MACE-MPA-0 (machine-learned potential) gives HfTi2VSi4 [No. 25] an energy of formation of -0.44 eV per atom. DFT (LDA) predicts that HfZr4CN4 [No. 44] (remark: doubtful: it includes the strain energy of another functional's geometry) has an energy of formation of -2.15 eV per atom. r²SCAN+rVV10 gives Sr2ZrTiO6 [No. 99] an energy of formation of -3.55 eV per atom. DFT (PBE) predicts that HfNb [No. 166] has an energy of formation of 0.22 eV per atom. PBE+D3(BJ) predicts that BiSbSe2I2 [No. 31] has an energy of formation of -0.53 eV per atom. DFT (PBE) predicts that HfZrSi2O8 [Pm] has an energy of formation of -2.86 eV per atom. PET-OMat-S (machine-learned potential) gives Sc3NTe3 [No. 189] an energy of formation of -1.22 eV per atom. vdW-DF-cx gives CoMnSb [No. 119] (remark: not the ground state; doubtful: it includes the strain energy of another functional's geometry) an energy of formation of 0.10 eV per atom. PET-OMat-S (machine-learned potential) gives HfWN2 [No. 187] an energy of formation of -0.93 eV per atom. PET-OMat-S (machine-learned potential) predicts that cotunnite-type CaH2 [Pnma] has an energy of formation of -0.58 eV per atom. In the lab, it shows a formation enthalpy of -45.1 kcal/mol (orthorhombic, C29 type). SCAN predicts that GaInO3 [No. 167] (remark: doubtful: it includes the strain energy of another functional's geometry) has an energy of formation of -1.87 eV per atom. DFT (PBEsol) gives ScAl2GaO6 [R3] an energy of formation of -2.94 eV per atom. PET-MAD-S 1.6 (machine-learned potential) gives Ti4AlC2Sb [P-6m2] an energy of formation of -0.82 eV per atom. DFT (PBEsol) gives TiMo [Cmmm] an energy of formation of -0.09 eV per atom. DFT (r2SCAN) predicts that La2Ag2ZnSn [No. 7] has an energy of formation of -0.46 eV per atom. DFT (PBEsol) predicts that hexagonal magnesium diboride has an energy of formation of -0.14 eV per atom. Experimentally, it has a formation enthalpy of -55.66 kJ/mol (calorimetry). PET-OMat-S (machine-learned potential) predicts that SnCdS2 [P-6m2] (remark: doubtful: it includes the strain energy of another functional's geometry) has an energy of formation of -0.30 eV per atom. revPBE+D3(BJ) predicts that Ag5PS4I2 [No. 38] has an energy of formation of -0.30 eV per atom. SCAN predicts that SrCdHf2O6 [No. 225] has an energy of formation of -3.14 eV per atom. DFT (PBE) gives InAlSb2 [No. 166] an energy of formation of 0.02 eV per atom. MACE-MPA-0 (machine-learned potential) gives InGaAl2S6 [Cm] an energy of formation of -0.79 eV per atom. rSCAN predicts that B2 IrAl has an energy of formation of -1.01 eV per atom. When IrAl (Pm-3m) is measured, the formation enthalpy is -185.5 kJ/mol (powder, direct synthesis calorimetry). AM05 predicts that LaBiAl2O6 [No. 155] (remark: doubtful: it includes the strain energy of another functional's geometry) has an energy of formation of -2.74 eV per atom. PBE+U predicts that Eu2Co12P7 [No. 174] has an energy of formation of -0.66 eV per atom.